Relaxed structures from a DFT study of Cr on Ta's site in SrBi2Ta2O9 (Cmc21)

They can include metastable forms and reference structures, such as a clean host or a free molecule. Learned potentials proposed many of the starting structures, and made any amorphous part.

A periodic cell (Bi16CrO72Sr8Ta15, charge +1), relaxed in r2SCAN with forces of up to 0.26 eV/Å left:
112
Lattice="0 0 -11.1166 0 11.1055 -5.5583 12.5713 -2.7764 0" pbc="T T T"
O 10.531 8.4 -15.501
O 1.704 8.352 -15.414
O 6.302 8.436 -15.1
O 8.638 4.528 -14.135
O 0.023 6.691 -14.088
O 3.956 7.331 -14.107
Ta 10.491 4.179 -14.014
Ta 2.099 6.962 -13.973
Sr 0.013 9.757 -14.016
Bi 4.999 4.005 -13.514
Bi 7.521 6.782 -13.528
Bi 5.015 9.555 -13.522
O 10.477 2.685 -12.749
O 2.11 5.484 -12.734
O 10.523 8.254 -12.747
O 1.7 2.723 -12.631
O 10.893 5.493 -12.626
O 1.706 8.321 -12.636
O 6.285 2.673 -12.344
O 6.268 5.464 -12.324
O 6.291 8.244 -12.332
O 3.958 3.77 -11.368
O 3.936 9.372 -11.373
O 8.628 1.004 -11.334
O 0.011 4.389 -11.29
O 8.638 6.55 -11.324
O 0.042 9.975 -11.324
Sr 0.052 1.379 -11.157
Ta 10.474 1.37 -11.239
Ta 2.101 4.111 -11.169
Sr 0.017 6.905 -11.205
Ta 10.477 6.923 -11.236
Ta 2.08 9.683 -11.179
Bi 5.028 1.555 -10.851
Bi 7.512 -1.198 -10.769
Bi 7.515 4.334 -10.734
Bi 5.023 7.117 -10.746
O 10.48 2.846 -9.966
O 2.128 5.643 -9.969
O 10.473 8.4 -9.965
O 2.037 0.055 -9.914
O 10.911 5.603 -9.854
O 10.873 0.034 -9.837
O 1.725 2.815 -9.82
O 1.734 8.396 -9.832
O 6.252 0.115 -9.564
O 6.296 8.421 -9.552
O 6.226 2.85 -9.549
O 6.25 5.64 -9.536
O 3.613 1.643 -8.595
O 8.631 4.542 -8.578
Ta 10.435 -1.363 -8.458
O 8.614 -1.047 -8.531
O 0.121 1.186 -8.522
Sr 0.019 4.154 -8.45
Ta 10.478 4.174 -8.462
O 0.028 6.701 -8.522
O 3.964 7.324 -8.546
Ta 2.111 6.935 -8.411
Sr 0.003 9.716 -8.391
Cr 2.008 1.374 -8.291
Bi 7.497 1.254 -7.99
Bi 5.033 4.074 -7.953
Bi 7.54 6.791 -7.961
Bi 4.998 9.528 -7.954
O 2.096 0.014 -7.263
O 10.482 2.692 -7.194
O 2.157 5.402 -7.221
O 10.444 8.241 -7.19
O 10.893 -0.063 -7.071
O 1.739 2.605 -7.126
O 10.859 5.491 -7.065
O 1.733 8.245 -7.045
O 6.267 -0.083 -6.783
O 6.249 2.671 -6.809
O 6.261 5.465 -6.788
O 6.303 8.257 -6.766
O 8.631 1.024 -5.77
O 3.934 3.74 -5.81
O 0.057 4.376 -5.799
O 8.622 6.571 -5.764
O 3.963 9.362 -5.751
O 0.002 9.938 -5.781
Ta 10.467 1.374 -5.684
Sr 12.567 4.17 -5.651
Ta 10.477 6.931 -5.678
Sr 12.545 -1.402 -5.628
Ta 2.099 4.186 -5.63
Ta 2.101 9.748 -5.612
Bi 7.527 -1.208 -5.194
Bi 5.012 1.574 -5.171
Bi 7.548 4.355 -5.155
Bi 5.002 7.16 -5.155
O 2.139 0.116 -4.457
O 10.513 2.844 -4.413
O 2.167 5.618 -4.401
O 10.889 0.053 -4.292
O 1.701 2.81 -4.314
O 10.883 5.6 -4.29
O 6.268 0.095 -3.991
O 6.296 2.877 -3.995
O 6.27 5.665 -3.994
O 8.631 -0.993 -2.993
O 0.011 1.132 -2.973
O 3.949 1.785 -2.979
Ta 10.478 -1.375 -2.89
Ta 2.097 1.401 -2.877
Sr 0.005 4.17 -2.847
Bi 7.542 1.211 -2.441
O 2.132 -0.102 -1.648
O 10.89 -0.066 -1.499
O 6.247 -0.063 -1.212

A periodic cell (Bi16CrO72Sr8Ta15, charge -1, atomic moments summing to 1.8 μB), relaxed in r2SCAN with forces of up to 0.18 eV/Å left:
112
Lattice="0 0 -11.1166 0 11.1055 -5.5583 12.5713 -2.7764 0" pbc="T T T"
O 10.461 8.418 -15.554
O 1.695 8.346 -15.419
O 6.3 8.418 -15.109
O 12.568 3.91 -14.071
O 8.629 4.552 -14.119
O 3.952 7.315 -14.103
Ta 10.486 4.183 -14.019
Ta 2.1 6.915 -14.019
Sr 0.039 9.765 -14.011
Bi 5 3.967 -13.509
Bi 7.538 6.753 -13.515
Bi 5.02 9.532 -13.531
O 10.449 2.671 -12.777
O 10.43 8.217 -12.782
O 2.109 5.497 -12.687
O 1.692 8.303 -12.653
O 1.679 2.738 -12.631
O 10.882 5.487 -12.621
O 6.265 2.663 -12.316
O 6.261 5.446 -12.327
O 6.294 8.23 -12.333
O 3.943 9.369 -11.365
O 8.622 0.995 -11.325
O 3.938 3.753 -11.332
O -0.001 4.405 -11.288
O 8.622 6.518 -11.33
O 12.556 7.198 -11.313
Ta 2.089 9.749 -11.301
Sr 0.036 1.376 -11.172
Ta 10.473 1.378 -11.244
Ta 2.08 4.111 -11.181
Sr 0.032 6.935 -11.222
Ta 10.471 6.929 -11.241
Bi 7.544 -1.201 -10.729
Bi 4.953 1.545 -10.72
Bi 7.501 4.326 -10.734
Bi 5.014 7.13 -10.739
O 10.445 2.874 -9.998
O 10.427 8.422 -9.993
O 2.096 0.038 -9.882
O 2.12 5.599 -9.918
O 1.708 8.385 -9.881
O 10.87 0.064 -9.849
O 1.701 2.782 -9.83
O 10.884 5.614 -9.845
O 6.293 8.431 -9.556
O 6.256 0.098 -9.546
O 6.223 2.855 -9.531
O 6.242 5.644 -9.549
O 8.634 -0.988 -8.572
O 3.781 1.752 -8.568
O 8.625 4.55 -8.557
O 3.957 7.332 -8.562
O 12.554 -1.584 -8.499
Ta 10.501 -1.379 -8.464
Cr 2.068 1.395 -8.455
Ta 10.477 4.173 -8.466
O 0.004 6.692 -8.535
Ta 2.095 6.99 -8.456
Sr 0.037 4.135 -8.428
Sr 0.03 9.728 -8.444
Bi 7.539 1.202 -7.964
Bi 7.532 6.749 -7.961
Bi 4.982 3.98 -7.941
Bi 5.011 9.529 -7.945
O 2.049 0.014 -7.172
O 10.446 2.677 -7.218
O 10.446 8.219 -7.224
O 10.841 -0.061 -7.054
O 1.747 2.754 -7.087
O 2.126 5.535 -7.139
O 10.886 5.481 -7.067
O 1.707 8.312 -7.08
O 6.271 -0.103 -6.775
O 6.263 2.659 -6.778
O 6.261 5.435 -6.779
O 6.287 8.214 -6.773
O 8.613 1.018 -5.766
O 12.563 1.622 -5.764
O 8.631 6.534 -5.787
O 3.956 9.348 -5.765
Sr 0.049 1.394 -5.719
Ta 10.472 1.38 -5.681
O 3.976 3.802 -5.727
Ta 2.105 4.104 -5.73
Sr 0.037 6.924 -5.664
Ta 10.483 6.924 -5.691
O 12.569 7.184 -5.749
Ta 2.104 9.749 -5.616
Bi 7.542 -1.204 -5.176
Bi 5.014 1.562 -5.176
Bi 7.534 4.334 -5.176
Bi 5.016 7.117 -5.176
O 2.108 0.052 -4.367
O 10.46 2.875 -4.429
O 2.091 5.589 -4.368
O 10.876 0.059 -4.289
O 1.694 2.813 -4.294
O 10.886 5.611 -4.289
O 6.268 0.1 -3.993
O 6.288 2.866 -3.984
O 6.273 5.65 -3.997
O 12.563 -1.638 -2.979
O 8.628 -0.992 -2.995
O 3.942 1.773 -2.982
Ta 10.481 -1.375 -2.906
Ta 2.087 1.4 -2.898
Sr 0.02 4.171 -2.887
Bi 7.524 1.211 -2.395
O 2.105 -0.039 -1.579
O 10.882 -0.071 -1.5
O 6.268 -0.109 -1.212

A periodic cell (Bi16CrO72Sr8Ta15, charge -3, atomic moments summing to 1.9 μB), relaxed in r2SCAN with forces of up to 0.18 eV/Å left:
112
Lattice="0 0 -11.1166 0 11.1055 -5.5583 12.5713 -2.7764 0" pbc="T T T"
O 10.453 8.376 -15.483
O 1.705 8.372 -15.405
O 6.296 8.422 -15.113
O 8.633 4.569 -14.1
O 0.017 6.687 -14.074
O 3.958 7.333 -14.094
Ta 10.49 4.19 -14.03
Ta 2.108 6.92 -14.025
Sr 0.036 9.762 -14.005
Bi 5.005 3.948 -13.493
Bi 7.554 6.742 -13.513
Bi 5.019 9.532 -13.512
O 10.471 2.74 -12.7
O 2.131 5.478 -12.727
O 10.444 8.285 -12.696
O 1.693 2.734 -12.626
O 10.915 5.524 -12.631
O 1.7 8.279 -12.631
O 6.286 2.678 -12.318
O 6.271 5.444 -12.331
O 6.3 8.221 -12.33
O 8.625 1.002 -11.325
Ta 10.485 1.379 -11.25
O 3.957 3.767 -11.322
O 0.017 4.425 -11.292
O 8.629 6.521 -11.344
O 3.964 9.326 -11.336
Ta 2.108 9.766 -11.318
O 0.006 9.964 -11.287
Sr 0.023 1.385 -11.177
Ta 2.089 4.128 -11.187
Sr 0.015 6.95 -11.218
Ta 10.483 6.925 -11.25
Bi 7.548 -1.194 -10.722
Bi 7.502 4.315 -10.743
Bi 5.017 7.135 -10.733
Bi 4.863 1.567 -10.558
O 2.15 0.071 -9.926
O 10.891 0.051 -9.854
O 10.468 2.826 -9.922
O 2.132 5.635 -9.949
O 1.703 8.385 -9.852
O 10.464 8.372 -9.921
O 1.723 2.831 -9.842
O 10.887 5.591 -9.843
O 6.268 5.658 -9.568
O 6.257 0.087 -9.53
O 6.261 2.87 -9.529
O 6.297 8.436 -9.548
O 8.637 -0.963 -8.552
O 3.965 7.336 -8.553
O 12.55 -1.625 -8.503
Ta 10.513 -1.373 -8.468
Cr 2.019 1.426 -8.477
O 3.942 1.813 -8.544
Ta 10.483 4.179 -8.467
O 8.622 4.547 -8.529
O 0.014 6.687 -8.515
Ta 2.099 7.007 -8.464
Sr 0.017 9.729 -8.453
Sr 0.024 4.152 -8.442
Bi 7.556 1.185 -7.955
Bi 7.529 6.709 -7.958
Bi 4.911 3.862 -7.947
Bi 5.025 9.539 -7.941
O 2.135 5.513 -7.164
O 2.115 -0.045 -7.149
O 10.89 -0.026 -7.062
O 10.464 2.735 -7.138
O 1.708 2.767 -7.071
O 10.911 5.517 -7.071
O 1.708 8.302 -7.067
O 10.477 8.287 -7.142
O 6.284 -0.112 -6.762
O 6.282 2.657 -6.757
O 6.257 5.441 -6.751
O 6.289 8.207 -6.772
O 8.623 0.997 -5.771
O 8.636 6.533 -5.774
O 3.964 9.339 -5.769
Sr 0.036 1.38 -5.723
Ta 10.486 1.378 -5.687
O 3.961 3.761 -5.742
Ta 2.086 4.109 -5.738
O 0.005 4.43 -5.73
Sr 0.025 6.94 -5.667
Ta 10.488 6.927 -5.693
O 0.021 9.977 -5.728
Ta 2.112 9.762 -5.619
Bi 7.563 -1.201 -5.159
Bi 5.014 1.556 -5.184
Bi 7.523 4.338 -5.201
Bi 5.035 7.104 -5.193
O 2.129 0.062 -4.37
O 10.463 2.828 -4.359
O 2.123 5.621 -4.396
O 10.904 0.04 -4.292
O 1.688 2.826 -4.284
O 10.909 5.599 -4.288
O 6.277 0.105 -3.99
O 6.285 2.87 -3.994
O 6.277 5.649 -3.99
O 8.639 -0.997 -3.005
O 0.017 1.136 -2.962
O 3.948 1.781 -2.995
Ta 10.494 -1.372 -2.915
Ta 2.089 1.402 -2.902
Sr 0.007 4.178 -2.889
Bi 7.527 1.227 -2.365
O 2.126 -0.056 -1.603
O 10.908 -0.035 -1.509
O 6.303 -0.144 -1.227

A periodic cell (Bi16CrO72Sr8Ta15, charge -2, atomic moments summing to 2.7 μB), relaxed in r2SCAN with forces of up to 0.19 eV/Å left:
112
Lattice="0 0 -11.1166 0 11.1055 -5.5583 12.5713 -2.7764 0" pbc="T T T"
O 10.432 8.425 -15.554
O 1.692 8.355 -15.419
O 6.29 8.416 -15.117
O 12.563 3.913 -14.078
O 8.632 4.563 -14.113
O 3.95 7.317 -14.106
Ta 10.483 4.187 -14.021
Ta 2.105 6.922 -14.026
Sr 0.054 9.765 -14.001
Bi 5.005 3.951 -13.505
Bi 7.536 6.751 -13.523
Bi 5.013 9.542 -13.525
O 10.444 2.673 -12.779
O 10.416 8.219 -12.776
O 2.105 5.503 -12.701
O 1.685 2.748 -12.639
O 10.889 5.487 -12.62
O 1.692 8.292 -12.645
O 6.281 2.684 -12.319
O 6.261 5.449 -12.338
O 6.293 8.227 -12.337
O 8.624 1 -11.327
O 12.564 1.642 -11.301
O 3.951 3.778 -11.328
O 8.627 6.525 -11.344
O 12.553 7.187 -11.302
O 3.958 9.332 -11.34
Ta 2.109 9.764 -11.319
Sr 0.045 1.385 -11.168
Ta 10.476 1.382 -11.242
Ta 2.09 4.124 -11.19
Sr 0.035 6.946 -11.217
Ta 10.473 6.93 -11.241
Bi 7.488 4.311 -10.757
Bi 7.53 -1.202 -10.736
Bi 5.016 7.127 -10.746
Bi 4.854 1.559 -10.563
O 10.445 2.875 -9.994
O 10.442 8.42 -9.991
O 2.123 0.046 -9.908
O 1.718 2.818 -9.856
O 2.107 5.613 -9.926
O 1.694 8.373 -9.866
O 10.874 0.068 -9.847
O 10.874 5.611 -9.84
O 6.256 5.649 -9.573
O 6.293 8.429 -9.554
O 6.248 0.083 -9.534
O 6.259 2.864 -9.532
O 8.633 -0.971 -8.56
O 3.936 1.802 -8.552
O 3.958 7.327 -8.559
O 12.529 -1.623 -8.505
Ta 10.499 -1.378 -8.458
Cr 2.019 1.422 -8.479
O 12.563 3.909 -8.524
Ta 10.476 4.176 -8.46
O 8.623 4.545 -8.538
Ta 2.1 7.004 -8.466
Sr 0.031 9.73 -8.45
Sr 0.043 4.145 -8.436
Bi 7.541 1.19 -7.965
Bi 4.907 3.869 -7.961
Bi 7.513 6.713 -7.969
Bi 5.024 9.541 -7.949
O 10.441 2.67 -7.218
O 10.451 8.222 -7.221
O 10.859 -0.063 -7.051
O 2.104 -0.028 -7.13
O 1.716 2.775 -7.081
O 2.113 5.536 -7.139
O 10.89 5.483 -7.061
O 1.698 8.315 -7.082
O 6.274 -0.109 -6.769
O 6.274 2.657 -6.766
O 6.249 5.437 -6.762
O 6.285 8.208 -6.777
O 8.619 1.003 -5.771
O 12.553 1.641 -5.75
O 8.637 6.53 -5.777
O 3.957 9.346 -5.773
Sr 0.057 1.382 -5.725
Ta 10.475 1.381 -5.68
O 3.96 3.777 -5.737
Ta 2.093 4.107 -5.739
Sr 0.042 6.933 -5.666
Ta 10.48 6.931 -5.686
O 12.567 7.198 -5.74
Ta 2.111 9.756 -5.622
Bi 7.546 -1.206 -5.169
Bi 5.011 1.551 -5.195
Bi 7.511 4.332 -5.208
Bi 5.03 7.099 -5.201
O 10.45 2.875 -4.431
O 2.089 5.595 -4.371
O 2.104 0.041 -4.349
O 10.885 0.06 -4.287
O 1.68 2.812 -4.296
O 10.894 5.618 -4.284
O 6.266 0.099 -3.997
O 6.281 2.863 -3.999
O 6.27 5.646 -3.998
O 12.565 -1.638 -2.973
O 8.638 -0.999 -3.012
O 3.94 1.772 -2.997
Ta 10.485 -1.375 -2.904
Ta 2.089 1.402 -2.904
Sr 0.022 4.178 -2.886
Bi 7.507 1.231 -2.377
O 2.101 -0.035 -1.582
O 10.886 -0.07 -1.498
O 6.293 -0.141 -1.232

A periodic cell (Bi16CrO72Sr8Ta15, atomic moments summing to 0.9 μB), relaxed in r2SCAN with forces of up to 0.42 eV/Å left:
112
Lattice="0 0 -11.1166 0 11.1055 -5.5583 12.5713 -2.7764 0" pbc="T T T"
O 10.513 8.407 -15.522
O 1.687 8.338 -15.419
O 6.301 8.436 -15.105
O 8.638 4.546 -14.141
O 0.006 6.677 -14.08
O 3.955 7.317 -14.124
Ta 10.498 4.18 -14.016
Ta 2.1 6.919 -14.009
Sr 0.043 9.762 -14.004
Bi 5.003 4.003 -13.52
Bi 7.533 6.776 -13.517
Bi 5.018 9.547 -13.527
O 10.455 2.674 -12.768
O 10.504 8.24 -12.764
O 2.122 5.468 -12.729
O 1.687 2.727 -12.622
O 10.883 5.487 -12.625
O 1.71 8.286 -12.645
O 6.286 2.669 -12.342
O 6.274 5.454 -12.327
O 6.289 8.237 -12.335
O 3.959 3.761 -11.364
O 3.95 9.35 -11.358
O 8.632 0.996 -11.336
O 0.008 4.403 -11.289
O 8.63 6.539 -11.329
Ta 2.094 9.736 -11.267
O 0.001 9.945 -11.29
Sr 0.048 1.378 -11.171
Ta 10.481 1.377 -11.243
Ta 2.1 4.111 -11.177
Sr 0.035 6.932 -11.208
Ta 10.483 6.927 -11.233
Bi 7.53 -1.201 -10.753
Bi 5.043 1.554 -10.84
Bi 7.53 4.353 -10.726
Bi 5.009 7.142 -10.74
O 10.455 2.858 -9.981
O 2.14 5.63 -9.957
O 10.448 8.409 -9.977
O 2.025 0.021 -9.853
O 1.722 8.382 -9.863
O 10.874 0.045 -9.842
O 1.727 2.811 -9.817
O 10.882 5.601 -9.848
O 6.266 0.116 -9.563
O 6.294 8.433 -9.551
O 6.232 2.857 -9.546
O 6.256 5.651 -9.531
O 3.633 1.63 -8.562
O 8.625 4.551 -8.562
Ta 10.459 -1.365 -8.462
O 8.622 -1.035 -8.549
O 0.079 1.199 -8.522
Ta 10.479 4.171 -8.46
O 0.013 6.697 -8.528
O 3.971 7.334 -8.542
Cr 2.003 1.387 -8.395
Sr 0.036 4.144 -8.434
Ta 2.104 6.978 -8.449
Sr 0.03 9.719 -8.433
Bi 7.513 1.242 -7.978
Bi 7.553 6.791 -7.958
Bi 5.004 9.529 -7.956
Bi 5.047 4.075 -7.949
O 10.458 2.677 -7.208
O 2.132 5.475 -7.19
O 10.438 8.229 -7.206
O 10.877 -0.07 -7.068
O 2.035 -0.002 -7.145
O 1.709 2.687 -7.085
O 10.873 5.483 -7.065
O 1.729 8.288 -7.063
O 6.269 -0.089 -6.784
O 6.261 2.671 -6.805
O 6.274 5.464 -6.79
O 6.303 8.253 -6.77
O 8.626 1.006 -5.77
O 3.96 3.775 -5.787
O 0.011 4.387 -5.774
O 8.631 6.557 -5.769
O 0.001 9.95 -5.779
Sr 0.028 1.372 -5.678
Ta 10.476 1.374 -5.68
Ta 2.095 4.119 -5.71
Sr 0.028 6.923 -5.666
Ta 10.493 6.926 -5.683
O 3.96 9.36 -5.741
Ta 2.099 9.745 -5.607
Bi 7.54 -1.195 -5.19
Bi 5.019 1.584 -5.171
Bi 7.565 4.362 -5.151
Bi 5.002 7.149 -5.161
O 2.128 0.047 -4.358
O 10.476 2.857 -4.425
O 2.117 5.592 -4.406
O 10.885 0.05 -4.292
O 1.71 2.806 -4.295
O 10.897 5.601 -4.293
O 6.275 0.103 -3.99
O 6.303 2.882 -3.99
O 6.277 5.668 -3.998
O 8.633 -0.985 -2.992
O 0.004 1.135 -2.971
O 3.955 1.786 -2.969
Ta 10.486 -1.376 -2.896
Ta 2.101 1.399 -2.883
Sr 0.025 4.16 -2.87
Bi 7.555 1.209 -2.431
O 2.128 -0.048 -1.572
O 10.892 -0.07 -1.499
O 6.255 -0.062 -1.207

A periodic cell (Bi36CrO162Sr18Ta35, charge +1), relaxed in r2SCAN with forces of up to 0.13 eV/Å left:
252
Lattice="12.5713 8.3291 0 12.5713 -8.3291 0 0 0 -16.6749" pbc="T T T"
Bi 5.033 1.551 -16.41
Bi 7.539 -1.199 -16.291
Bi 17.575 -1.2 -16.3
Bi 20.076 1.565 -16.34
Bi 7.521 4.338 -16.28
Bi 17.586 4.36 -16.296
O 10.457 -2.711 -15.513
O 14.702 -2.695 -15.524
O 2.048 0.06 -15.456
O 23.088 0.077 -15.491
O 14.699 2.843 -15.502
O 10.46 2.853 -15.513
O 10.87 -5.517 -15.383
O 14.292 -5.51 -15.37
O 10.884 0.046 -15.397
O 14.272 0.048 -15.392
O 10.89 5.606 -15.392
O 14.262 5.587 -15.404
O 6.306 -2.691 -15.094
O 18.808 -2.704 -15.077
O 6.247 0.103 -15.114
O 18.862 0.084 -15.104
O 6.223 2.845 -15.106
O 18.833 2.865 -15.108
O 12.702 -7.147 -14.076
O 12.578 -1.642 -14.076
O 8.623 -1.009 -14.126
O 16.523 -1.012 -14.103
O 3.607 1.65 -14.147
O 21.18 1.726 -14.057
O 12.577 3.917 -14.067
O 8.622 4.551 -14.114
O 16.52 4.557 -14.107
Sr 12.595 -4.176 -14.008
Ta 10.472 -1.379 -14.015
Ta 14.67 -1.382 -14.02
Sr 12.575 1.396 -13.987
Ta 22.999 1.418 -14.015
Ta 10.474 4.183 -14.012
Ta 14.669 4.182 -14.019
Sr 12.585 6.983 -14.01
Cr 14.58 -6.956 -13.834
Bi 7.506 -4.316 -13.531
Bi 17.611 -4.265 -13.512
Bi 5.01 -1.558 -13.532
Bi 20.103 -1.543 -13.536
Bi 7.513 1.229 -13.541
Bi 17.596 1.214 -13.517
O 14.698 -2.903 -12.769
O 2.102 0.023 -12.805
O 14.306 -5.715 -12.678
O 10.466 -2.856 -12.735
O 23.099 -0.06 -12.739
O 10.465 2.704 -12.734
O 14.684 2.716 -12.72
O 10.898 -5.61 -12.629
O 10.869 -0.056 -12.621
O 14.282 -0.07 -12.609
O 10.883 5.507 -12.621
O 14.276 5.545 -12.641
O 6.259 2.677 -12.359
O 6.289 -2.861 -12.335
O 18.827 -2.864 -12.342
O 6.259 -0.086 -12.342
O 18.873 -0.088 -12.323
O 18.826 2.698 -12.322
O 16.498 -4.574 -11.366
O 21.199 -1.751 -11.354
O 3.931 -1.727 -11.373
O 8.631 -4.545 -11.333
O 12.617 -3.954 -11.348
O 8.614 1.015 -11.331
O 16.522 1.006 -11.324
O 12.577 1.618 -11.304
O 12.603 7.202 -11.326
Sr 12.548 -6.952 -11.189
Ta 10.467 -4.179 -11.239
Ta 14.67 -4.123 -11.197
Sr 12.56 -1.389 -11.212
Ta 10.461 1.374 -11.236
Ta 14.67 1.376 -11.229
Sr 12.57 4.138 -11.224
Ta 10.472 6.927 -11.241
Ta 14.647 6.89 -11.186
Bi 7.529 -1.197 -10.752
Bi 17.591 -1.183 -10.721
Bi 5.015 1.568 -10.733
Bi 20.105 1.574 -10.741
Bi 7.544 4.342 -10.713
Bi 17.604 4.337 -10.736
O 10.504 -2.71 -9.964
O 14.728 -2.691 -9.969
O 2.122 0.12 -10.025
O 23.042 0.075 -9.963
O 10.47 2.854 -9.962
O 14.682 2.856 -9.953
O 14.267 -5.498 -9.867
O 10.896 5.614 -9.852
O 10.883 -5.499 -9.846
O 10.874 0.051 -9.842
O 14.274 0.052 -9.832
O 14.288 5.623 -9.832
O 6.296 -2.675 -9.553
O 18.848 -2.667 -9.551
O 6.297 2.879 -9.555
O 6.271 0.101 -9.544
O 18.869 0.111 -9.536
O 18.84 2.883 -9.547
O 8.631 -1.017 -8.559
O 3.945 1.779 -8.561
O 21.196 1.773 -8.56
O 8.633 4.552 -8.584
O 12.578 -7.186 -8.53
Ta 10.47 -6.928 -8.451
Ta 14.668 -6.926 -8.455
O 12.59 -1.635 -8.532
O 16.522 -0.995 -8.543
O 12.583 3.929 -8.531
Ta 10.484 4.178 -8.454
O 16.517 4.546 -8.549
Sr 12.562 -4.156 -8.415
Ta 10.477 -1.376 -8.45
Ta 14.669 -1.349 -8.419
Sr 12.569 1.397 -8.427
Ta 14.679 4.146 -8.418
Sr 12.556 6.952 -8.403
Bi 7.544 -4.331 -7.954
Bi 5.03 -1.56 -7.96
Bi 7.543 1.21 -7.954
Bi 17.598 -4.336 -7.948
Bi 20.11 -1.552 -7.949
Bi 17.601 1.224 -7.94
O 10.466 -2.859 -7.182
O 14.69 -2.86 -7.19
O 2.119 -0.097 -7.215
O 23.029 -0.079 -7.181
O 10.467 2.7 -7.185
O 14.7 2.687 -7.167
O 10.875 -5.609 -7.06
O 14.273 -5.607 -7.074
O 10.886 -0.059 -7.061
O 10.871 5.497 -7.06
O 14.266 5.491 -7.058
O 14.274 -0.053 -7.043
O 6.301 -2.867 -6.764
O 18.847 -2.87 -6.763
O 6.277 -0.097 -6.763
O 18.871 -0.09 -6.755
O 6.301 2.681 -6.769
O 18.85 2.687 -6.761
O 16.522 -4.55 -5.774
O 8.626 -4.548 -5.768
O 3.949 -1.774 -5.774
O 21.195 -1.773 -5.769
O 8.632 1.003 -5.774
O 16.523 1.004 -5.753
Ta 10.474 -4.177 -5.662
Ta 14.672 -4.175 -5.667
O 12.576 -3.924 -5.748
Ta 10.479 1.376 -5.668
O 12.579 1.632 -5.739
Ta 10.471 6.932 -5.66
Ta 14.673 6.928 -5.67
O 12.573 7.186 -5.749
Sr 12.57 -6.949 -5.642
Sr 12.573 -1.4 -5.63
Ta 14.674 1.375 -5.622
Sr 12.573 4.157 -5.63
Bi 7.54 -1.219 -5.178
Bi 17.603 -1.211 -5.169
Bi 5.031 1.567 -5.175
Bi 20.121 1.569 -5.169
Bi 7.545 4.341 -5.173
Bi 17.598 4.343 -5.176
O 10.455 -2.693 -4.4
O 14.692 -2.698 -4.403
O 2.123 0.082 -4.411
O 23.024 0.081 -4.397
O 10.461 2.857 -4.402
O 14.688 2.857 -4.384
O 10.879 -5.497 -4.274
O 14.271 -5.501 -4.286
O 14.272 0.048 -4.266
O 10.877 0.056 -4.275
O 10.877 5.607 -4.276
O 14.276 5.608 -4.282
O 6.295 -2.681 -3.981
O 18.851 -2.678 -3.978
O 6.278 0.095 -3.983
O 18.873 0.095 -3.975
O 6.302 2.872 -3.982
O 18.842 2.872 -3.981
O 12.574 -7.194 -2.97
O 12.572 -1.638 -2.961
O 8.626 -0.994 -2.976
O 16.525 -1.012 -2.974
O 3.949 1.782 -2.98
O 21.202 1.789 -2.983
O 8.623 4.549 -2.986
O 16.53 4.56 -2.986
Ta 10.479 -6.928 -2.879
Ta 14.67 -6.928 -2.887
Sr 12.584 -4.16 -2.853
Ta 10.477 -1.374 -2.885
Ta 14.676 -1.403 -2.86
Sr 12.579 1.401 -2.859
O 12.576 3.931 -2.949
Ta 10.472 4.176 -2.886
Ta 14.675 4.205 -2.86
Sr 12.583 6.947 -2.851
Bi 7.539 -4.333 -2.406
Bi 17.585 -4.324 -2.408
Bi 5.008 -1.573 -2.388
Bi 20.117 -1.57 -2.388
Bi 7.55 1.207 -2.424
Bi 17.591 1.207 -2.413
O 10.458 -2.865 -1.619
O 14.678 -2.862 -1.61
O 2.123 -0.067 -1.61
O 23.006 -0.085 -1.614
O 10.459 2.689 -1.624
O 14.699 2.701 -1.61
O 10.894 -5.618 -1.488
O 14.261 -5.608 -1.504
O 10.884 -0.059 -1.494
O 14.268 -0.055 -1.495
O 10.859 5.497 -1.493
O 14.294 5.509 -1.493
O 6.295 -2.861 -1.202
O 18.841 -2.872 -1.197
O 6.25 -0.057 -1.2
O 18.869 -0.082 -1.198
O 6.287 2.674 -1.218
O 18.833 2.684 -1.213
O 8.628 -4.569 -0.213
O 16.53 -4.573 -0.247
O 12.572 -3.937 -0.162
O 21.195 -1.783 -0.17
O 3.96 -1.748 -0.183
O 8.626 1 -0.207
O 16.52 0.984 -0.204
O 12.579 1.636 -0.177
O 12.567 7.17 -0.204
Ta 10.475 -4.184 -0.117
Ta 14.674 -4.239 -0.057
Sr 12.585 -1.416 -0.089
Ta 2.106 -1.338 -0.05
Ta 10.475 1.374 -0.11
Ta 14.67 1.374 -0.113
Sr 12.584 4.167 -0.093
Ta 10.478 6.927 -0.108
Sr 12.625 -6.954 -0.032
